When the (0001) face of Rh2In3 [P-3m1] (10.9 Å film) is calculated with r2SCAN meta-GGA, the E_vac − EF is 4.41 eV. We ran DFT (PBEsol) on BaZnSe2 [P42/m] and found that its Debye temperature from elastic wave velocities is 175.5 K. We ran HSE03 on ScCuIn [P31m] and found that its near-Fermi-level density of states (DOS, window half-width ≈ 0.4 eV) is 0.380 states/eV per atom. We ran r2SCAN+SOC on the (100) surface of CsHSe [P21/m] (9.5 Å film) and found that its EA is 1.20 eV. When an aluminum dopant on a tin site (Al_Sn) in NiCuSn2 [P-3m1] (1 in 18) is calculated with DFT (PBEsol), the energy of substitution is 0.09 eV. We ran LAK on a neutral phosphorus monovacancy (V_P) (site 4 of 7) in In2Ga2Al3P7 [R3m] (42-atom cell) (remark: doubtful) and found that its total spin moment per cell is 0.333 Bohr magnetons and its largest atomic spin magnetic moment is 0.060 Bohr magnetons. When a neutral W vacancy in YWN3 [Cmcm] (30-atom cell, from the pure elements) is calculated with DFT (PBEsol), the E_form is 12.69 eV. We ran HSE06 hybrid DFT on the (100) surface of CsCaBr3 [Cmcm] (8.6 Å film) and found that its EA is 2.07 eV. When Ga substituting for As (site 2 of 3) in La2RuNi3As4 [C222] (1 in 12) is calculated with SevenNet-0 (machine-learned potential), the energy of substitution is 0.35 eV. When a neutral hydrogen interstitial (H_i) in CaYIr4 [F-43m] (24-atom cell) is calculated with DFT (PBEsol), the near-Fermi-level density of states (DOS, window half-width ≈ 0.4 eV) is 0.743 states/eV per atom. When LaAuS2 [C2/m] is calculated with MACE-MPA-0 (machine-learned potential), the lowest zone-center optical phonon frequency (negative if imaginary) is 52.08 cm-1. We ran DFT (PBEsol) on neutral nickel on the phosphorus site (Ni_P) (9-fold site) in ScNi6P4 [P-6m2] (33-atom cell) and found that its near-Fermi-level density of states (DOS, window half-width ≈ 0.4 eV) is 0.683 states/eV per atom, its spin polarization ratio near the Fermi energy is -5.46 %, its total spin moment per cell is 0.270 Bohr magnetons and its largest atomic spin magnetic moment is 0.194 Bohr magnetons. We ran BEEF-vdW on the (010) surface of PdIn2 [Fddd] (4.9 Å film) and found that its E_vac − EF is 4.34 eV. We ran mBEEF on the (100) face of NiSnSb [Pmn2_1] (10.3 Å film) and found that its near-Fermi-level density of states (DOS, window half-width ≈ 0.2 eV) is 0.540 states/eV per atom. We ran r2SCAN meta-GGA on a neutral gallium monovacancy (V_Ga) (site 2 of 5) in ordered Ga0.625Al0.375P0.625As0.375 [P1] (32-atom cell) (remark: doubtful: the moment doesn't fit the electron count, so bands are partly filled on this k-mesh) and found that its total spin moment per cell is 0.774 Bohr magnetons and its largest atomic spin magnetic moment is 0.124 Bohr magnetons. We ran DFT (PBEsol) on the (100) face of Ir4Co5 [I4/mmm] (7.7 Å film) and found that its surface energy per unit area is 3.27 J m-2. We ran DFT (PBEsol) on Hf substituting for V (13-fold site) in V2P [Pnma] (1 in 16) and found that its near-Fermi-level density of states (DOS, window half-width ≈ 0.4 eV) is 0.786 states/eV per atom. When the (010) surface of ScMoB2 [Amm2] (6.5 Å film) is calculated with rev-vdW-DF2, the E_vac − EF is 3.81 eV. When the (101) face of AuCuIn4 [P4/mmm] (14.8 Å film) is calculated with r2SCAN meta-GGA, the surface energy per unit area is 0.72 J m-2. We ran HSE06 hybrid DFT on the (010) face of thallium(I) triiodide [Pnma] (9.3 Å film) and found that its EA is 4.17 eV. We ran r2SCAN meta-GGA on a zinc dopant on a silver site (Zn_Ag) in silver lanthanum molybdate [I-4] (1 in 4) (remark: doubtful: the moment doesn't fit the electron count, so bands are partly filled on this k-mesh) and found that its calculated largest energy gap near the Fermi level is 2.513 eV and its calculated energy gap between occupied and unoccupied states is 0.000 eV. When the (0001) surface of Mg2PtSn [P63/mmc] (4.2 Å film) is calculated with r2SCAN meta-GGA, the surface energy per unit area is 1.00 J m-2. We ran r2SCAN meta-GGA on ZrIn2 [I4_1/amd] and found that its a-axis length is 4.408 Å, its lattice parameter c is 27.36 Å, its theoretical density is 8.020 g/cm^3, its mean nearest-neighbor separation is 3.024 Å and its minimum atomic pair distance r_min is 2.992 Å. Experimentally, ZrIn2 (I41/amd) has a = 4.382, c = 27.236 Å (powder X-ray diffraction). We ran BEEF-vdW on a nitrogen dopant on an oxygen site (N_O) (site 6 of 8) in Hf2WTiO8 [Pm] (1 in 16) and found that its near-Fermi-level density of states (DOS, window half-width ≈ 0.4 eV) is 0.379 states/eV per atom, its spin polarization ratio near the Fermi energy is 28.01 %, its total spin moment per cell is 1.013 Bohr magnetons and its largest atomic spin magnetic moment is 0.316 Bohr magnetons.